{"formula": "pyrochlore Ta2Cd2O7", "case": "(001) in-plane biaxial strain of -1.5%", "measured": "unstrained Ta2Cd2O7 (Fd-3m): volume 12.71 Å³/atom (diffraction)", "xc": "DFT (PBEsol)", "volume [Å³/atom]": 12.5}
{"formula": "AgAsO2", "sg": "C2/m", "xc": "DFT (PBEsol)", "volume [Å³/atom]": 15.0}
{"formula": "PbSn2Si2", "sg": "R3m, rhombohedral", "xc": "SevenNet-0 (machine-learned potential)", "volume [Å³/atom]": 30.7}
{"formula": "W2Ge3C5", "sg": "I-4m2", "xc": "DFT-LDA", "volume [Å³/atom]": 12.2}
{"formula": "SbVAs2F2", "sg": "P-6m2, hexagonal", "case": "(0001) in-plane biaxial strain of -1.5%", "xc": "PBE+D3(BJ)", "volume [Å³/atom]": 16.2}
{"formula": "Ga3NAs2", "sg": "P3m1, trigonal", "xc": "DFT (PBE)", "volume [Å³/atom]": 19.8}
{"formula": "antiperovskite AlSc3C", "xc": "PET-OMat-S (machine-learned potential)", "volume [Å³/atom]": 18.4}
{"formula": "CuGaSeTe", "sg": "I4mm", "xc": "rev-vdW-DF2", "volume [Å³/atom]": 20.5}
{"formula": "NbSiC2", "sg": "P3m1", "xc": "PET-OMat-S (machine-learned potential)", "volume [Å³/atom]": 12.5}
{"formula": "AgLiB2Si2", "sg": "P-3m1, trigonal", "xc": "PET-OMat-S (machine-learned potential)", "volume [Å³/atom]": 13.7}
{"formula": "WGePbO6", "sg": "P2, monoclinic", "xc": "PET-OMAD-S (machine-learned potential)", "volume [Å³/atom]": 20.6}
{"formula": "Co3Fe", "sg": "Pm-3m, cubic", "xc": "DFT-LDA", "volume [Å³/atom]": 10.2}
{"formula": "ReMoS2Se2", "sg": "P-6m2, hexagonal", "case": "uniaxial strain ∥ [11-20]: +1.5%", "xc": "PBE+D3(BJ)", "volume [Å³/atom]": 18.1}
{"formula": "Ni2LaSrS6", "sg": "Fm-3m, cubic", "xc": "DFT (PBEsol)", "volume [Å³/atom]": 18.2}
{"formula": "PdPtCoFe9", "sg": "Pm, monoclinic", "xc": "PET-OMat-S (machine-learned potential)", "volume [Å³/atom]": 12.6}
{"formula": "GaYInScN4", "sg": "P2/m, monoclinic", "case": "uniaxial strain ∥ [100]: +1.6%", "xc": "PET-MAD-S 1.6 (machine-learned potential)", "volume [Å³/atom]": 12.3}